Simulation summary

| Compound | Space group | Theory | Result | expt. |
|---|---|---|---|---|
| BaSnSiSe₄ | P2₁/m | r2SCAN + spin-orbit coupling | spin splitting of the valence band 0.00 meV; spin-splitting parameter α of the valence band 0.00 eV Å; CB spin splitting 0.00 meV; conduction-band spin-splitting coefficient α 0.00 eV Å | - |
| intermetallic Ta₄Nb₅Au | P4/mmm | r²SCAN | unscreened Drude plasma energy 5.60 eV; minimum principal-axis bare plasma energy ħω_p,min 4.51 eV; lowest plasmon frequency 20.24 eV; LSPR quality factor −ε′/ε″ (λ = 633 nm) 0.44; fraction of incident sunlight absorbed by an opaque specimen 33 %; daylight transmittance of a 10 nm film 26 % | - |
| zeta-Cu₁₀Sn₃ | P6₃/m | r²SCAN | mean atomic volume 13.9 Å3/atom | volume = 14.02 Å³/atom (diffraction) |
| calcium fluoroberyllate | I4₁/amd | HSE06 | calculated smallest valence-to-conduction band separation at the same k-point 10.37 eV; calculated fundamental gap including spin–orbit effects 10.37 eV | - |